HSE06 gives BaSrPt2O6 [P3m1] a computed bandgap energy of 3.6 eV.

HSE06 predicts that orthorhombic Cs3Al2H5 [Cmmm] has a computed bandgap energy of 0.9 eV.

HSE06 predicts that BeWO4 [P-1] has a computed bandgap energy of 5.2 eV.

HSE06 gives monoclinic K2PdBr4 [C2/m] a computed bandgap energy of 2.8 eV. As measured, K2PdBr4 (P4/mmm) has an optical gap of 1.82 eV (single crystal, 8 K, optical absorption).

HSE06 predicts that Ag2S [I41/amd] has a computed bandgap energy of 0.0 eV. Experiment gives Ag2S (P21/c) a band gap of 1.1 eV.

HSE06 gives trigonal Sn2Sb2Te5 [P-3m1] a computed bandgap energy of 0.4 eV.

r2SCAN+rVV10 gives tetragonal Ni4MnO5 [I4/m] a computed bandgap energy of 1.3 eV.

HSE06 predicts that trigonal RaCa5Bi4 [P-3m1] has a computed bandgap energy of 1.3 eV.

HSE06 predicts that orthorhombic K3AlP2 [Ibam] has a computed bandgap energy of 1.6 eV.

an optimally tuned hybrid predicts that triclinic LiBeBO3 [P1] has a computed bandgap energy of 10.3 eV.

G0W0 with spin-orbit coupling gives Cs2PoBr6 [Fm-3m] a computed bandgap energy of 3.4 eV.

HSE06 predicts that cubic Ag2CrO4 [Fd-3m] has a computed bandgap energy of 2.5 eV. Measurements on Ag2CrO4 (orthorhombic, Pnma) find a band gap of 1.74 eV (powder, UV-vis diffuse reflectance).

r2SCAN predicts that orthorhombic GdPtGa [Pnma] has a computed bandgap energy of 0.0 eV.

HSE06 predicts that KSrCeBiO6 [F-43m] has a computed bandgap energy of 3.6 eV.

HSE06+D3 predicts that tetragonal RaCdSiTe4 [I-4] has a computed bandgap energy of 1.1 eV.

r2SCAN predicts that orthorhombic Lu4NiGa [Imm2] (NM calculation) has a computed bandgap energy of 0.0 eV.

HSE06 gives tetragonal TlAl2ClF6 [P4bm] a computed bandgap energy of 5.0 eV.

r2SCAN+rVV10 gives cubic NH4VCl3 [P-43m] a computed bandgap energy of 2.1 eV.

HSE06 predicts that orthorhombic CaAl2ThO6 [Imm2] has a computed bandgap energy of 6.2 eV.

PBE gives hexagonal SmNi3Ge2 [P6/mmm] (remark: 4f levels left out) a computed bandgap energy of 0.0 eV.

HSE06 gives rhombohedral TlMg4AsSe4 [R3m] a computed bandgap energy of 0.8 eV.

HSE06 predicts that tetragonal GaTaO4 [I4_1/a] has a computed bandgap energy of 4.9 eV. Experimentally, GaTaO4 (P2/c) has a band gap of 4.61 eV (powder, diffuse reflectance).

r2SCAN+rVV10 gives triclinic NbSe2I2 [P-1] a computed bandgap energy of 1.1 eV.

r2SCAN gives triclinic Rb4Pb2Ti3O7 [P-1] a computed bandgap energy of 0.5 eV.

HSE06 predicts that rhombohedral IrTe6I3 [R-3c] has a computed bandgap energy of 1.3 eV.

r2SCAN+rVV10 gives hexagonal RbSrBi [P-62m] a computed bandgap energy of 0.4 eV.

GW (G₀W₀@r2SCAN) gives Ba2ZnAs2 [Ibam] a computed bandgap energy of 1.4 eV.

r2SCAN predicts that tetragonal TiVGe [P4/nmm] has a computed bandgap energy of 0.0 eV.

r2SCAN+U gives orthorhombic HgCoO2 [Fdd2] a computed bandgap energy of 1.1 eV.

r2SCAN gives orthorhombic Rb2AgNbS4 [Fddd] a computed bandgap energy of 2.5 eV.

HSEsol gives orthorhombic Cs4Zn2TeS3 [Pmc2_1] a computed bandgap energy of 3.2 eV.

HSE06 gives orthorhombic BaSiO2(OH)2 [Fdd2] a computed bandgap energy of 6.8 eV.